{"formula": "LaPt₈Sr₃", "sg": "R3m, No. 160", "xc": "r2SCAN meta-GGA", "energy of formation [eV/atom]": -1.00}
{"formula": "Co₂ScZr₃", "sg": "Pmc2₁, No. 26", "xc": "r2SCAN meta-GGA", "mean Bader charge (Sc) [e]": 1.41, "mean Bader charge (Zr) [e]": 0.82, "mean Bader charge (Co) [e]": -1.94}
{"formula": "CaMn₃N₃", "sg": "P2₁/m, No. 11", "xc": "r2SCAN meta-GGA", "electrons per atom (filled shells, Mn 3d)": 5.3, "band centre from the Fermi level (filled shells, Mn 3d) [eV]": -3.29, "electrons per atom (filled shells, N 2p)": 4.4, "band centre from the Fermi level (filled shells, N 2p) [eV]": -4.52}
{"formula": "AlAsNi₆", "sg": "P4/mmm, No. 123", "xc": "r2SCAN meta-GGA", "width of hyperbolic range [eV]": 0.00, "mean interband ε2 from 800 to 2500 nm": 55}
{"formula": "GeMgNi", "sg": "Pnma, No. 62", "xc": "r2SCAN meta-GGA", "width of hyperbolic range [eV]": 0.00, "mean interband ε2 from 800 to 2500 nm": 38}
{"formula": "AlY₂Zn₃", "sg": "Imm2, No. 44", "xc": "r2SCAN meta-GGA", "unscreened plasma energy of free electrons [eV]": 4.80, "least unscreened plasma energy over polarisations [eV]": 4.18, "lowest plasmon [eV]": 13.37, "plasmonic quality −ε1/ε2 at 633 nm": 0.82, "sunlight absorbed by an opaque piece [%]": 37, "daylight through a 10 nm film [%]": 52}
{"formula": "C₁₆H₁₄K₂N₆O₅", "sg": "C2, No. 5", "measured": "volume 11.07 Å³/atom (296 K, diffraction)", "xc": "r²SCAN+rVV10", "volume [Å³/atom]": 10.3}
{"formula": "TiP2S6", "sg": "P42/m", "xc": "HSE06 hybrid DFT", "computed band gap [eV]": 1.86}
{"formula": "La₂O₇Pb₄", "sg": "P1̄, No. 2", "xc": "r²SCAN+rVV10", "mean Bader basin volume (Pb) [Å³]": 27.4, "mean Bader basin volume (La) [Å³]": 18.6, "mean Bader basin volume (O) [Å³]": 15.1}
{"formula": "PdSrZn₂", "sg": "Cmcm, No. 63", "xc": "r2SCAN meta-GGA", "volume [Å³/atom]": 21.6}
{"formula": "ordered Ti₂Te₂.₅S₀.₅", "sg": "C2/m, No. 12", "xc": "r2SCAN meta-GGA", "electrons per atom (filled shells, S 3p)": 4.5, "band centre from the Fermi level (filled shells, S 3p) [eV]": -6.23}
{"formula": "LiPaS₄Tl₂", "sg": "P2/m, No. 10", "xc": "r²SCAN+rVV10", "electron density of states mass [m_e]": 3.2, "effective density of conduction states at 300 K [per cm³]": 1.4e+20, "distance to the next conduction band [eV]": 0.08, "hole mass [m_e]": 0.78, "hole density of states mass [m_e]": 1.1, "effective density of valence states at 300 K [per cm³]": 2.9e+19}
{"formula": "Ag₃Br₂Cl", "sg": "P3m1, No. 156", "xc": "r²SCAN+rVV10", "electron mass (in the ab plane) [m_e]": 0.27, "electron mass (along c) [m_e]": 0.28}
{"formula": "Al₃Sb₃Zr₁₀", "sg": "P6̄2m, No. 189", "xc": "r2SCAN meta-GGA", "states at the Fermi level per eV per atom of its element (Zr 4d)": 0.63, "states at the Fermi level per eV per atom of its element (Al 3p)": 0.11, "states at the Fermi level per eV per atom of its element (Sb 5s)": 0.004, "states at the Fermi level per eV per atom of its element (Sb 5p)": 0.063}
{"formula": "Gd8Rh5C12", "sg": "C2/m", "xc": "r2SCAN meta-GGA", "shear modulus [GPa]": 58.2, "Young's modulus [GPa]": 149, "Poisson ratio": 0.28, "density [g/cm³]": 8.44, "hydrostatic bulk modulus [GPa]": 111, "universal anisotropy index": 0.50}
{"formula": "K2(OH)Br", "sg": "P21/m", "xc": "r2SCAN meta-GGA", "bulk over shear modulus": 1.96, "longitudinal sound speed [km/s]": 3.54, "transverse sound speed [km/s]": 1.95, "mean sound speed [km/s]": 2.17, "Debye temperature [K]": 228, "minimum lattice thermal conductivity [W/(m K)]": 0.51}